Crystal; Space group; System; Method; Atomic volume [A^3/atom]; measured
hexagonal K5CuSe3; P-62m; +1.5% isotropic strain within the (0001) plane; PET-OMat-S (machine-learned potential); 37; -
beta-brass (CuZn); -; -3.6% isotropic strain within the (110) plane; vdW-DF-cx; 12; unstrained CuZn (Pm-3m): volume = 12.77 Å³/atom (diffraction)
orthorhombic AgAu2; Cmmm; -; DFT (PBEsol); 17; -
tetragonal BaAl2TiO6; I-42m; -; rigid-ion Morse (force field); 11; -
monoclinic LaTaO4; P2/c; +0.5% axial strain in the [001] direction; WC; 14; unstrained LaTaO4 (Cmc21): volume = 13.63 Å³/atom (diffraction)
InAl2Sb3; P3m1; -; r2SCAN meta-GGA; 31; -
monoclinic SnWS2Se2; P2/m; -; rev-vdW-DF2; 22; -
hexagonal CrNbVN3; P-6; -; DFT (PBE); 10; -
triclinic Sr2CrN3; P-1; -; MS2; 16; volume = 15.60 Å³/atom (173 K, diffraction)
BaSrZrSnO6; F-43m; -; DFT (PBEsol); 14; -
tetragonal Ag2SnBr4Cl2; I4/mmm; -; AM05; 27; -
cubic CsKPdF6; F-43m; -; PET-OMAD-S+D3(BJ) (machine-learned potential); 17; -
orthorhombic ordered Si0.5Ge0.5; Pmma; +2.4% isotropic strain within the (100) plane; DFT-LDA; 22; -
monoclinic NbW3S3Se5; Pm; +1.2% isotropic strain within the (001) plane; GFN1-xTB (tight binding); 18; -
hexagonal NaBaBi; P-62m; +0.75% isotropic strain within the (0001) plane; SevenNet-0 (machine-learned potential); 39; unstrained NaBaBi (P-62m): volume = 36.16 Å³/atom (diffraction)
β-PdZn; P4/mmm; -; PET-OMat-S (machine-learned potential); 14; volume = 14.06 Å³/atom (diffraction)
tetragonal ZrS2; P42/nmc; -; DFT (PBEsol); 20; -
Sr2PbSn3O9; P4/mmm; at 4.5 GPa; PET-OMAD-S (machine-learned potential); 13; -
tetragonal NbZr3O8; P-4m2; at a pressure of 4.5 GPa; DFT (PBEsol); 11; -
tetragonal PbZnSe2; I4/mcm; -; PET-MAD-S 1.6 (machine-learned potential); 24; -
simple cubic Bi; -; -; r2SCAN meta-GGA; 35; Bi (R-3m): volume = 35.07 Å³/atom (78 K, diffraction)
monoclinic ordered GaSe0.625S0.375; Cm; -; SevenNet-l3i5+D3(BJ) (machine-learned potential); 23; -
ilmenite CdTiO3; R-3; -; PET-OMAD-S (machine-learned potential); 12; volume = 11.85 Å³/atom (diffraction)
Ca2Zn3O5; Immm; at 4 GPa; DFT (PBE); 12; -
rhombohedral ordered Hg0.5Zn0.5S; R3m; at a pressure of 6 GPa; PET-MAD-S 1.6+D3(BJ) (machine-learned potential); 21; -
WMoSe3Te; Imm2; -; PBE+D3(BJ); 21; -
monoclinic SnGeSi4; Cm; -; DFT (PBEsol); 24; -
trigonal In2Ga2SSe3; P3m1; +1% axial strain in the [1-100] direction; PBE+D3(BJ); 26; -
monoclinic HfWO5; Pm; -1.5% isotropic strain within the (100) plane; SevenNet-0 (machine-learned potential); 14; -
orthorhombic GeC3; Imm2; -; PET-MAD-S 1.6 (machine-learned potential); 9; -
CsCl-type RhIn; Pm-3m; -; DFT (PBEsol); 16; volume = 16.32 Å³/atom (diffraction)
trigonal ordered Ga0.25Al0.75N; P3m1; -0.5% isotropic strain within the (0001) plane; DFT (PBE); 11; -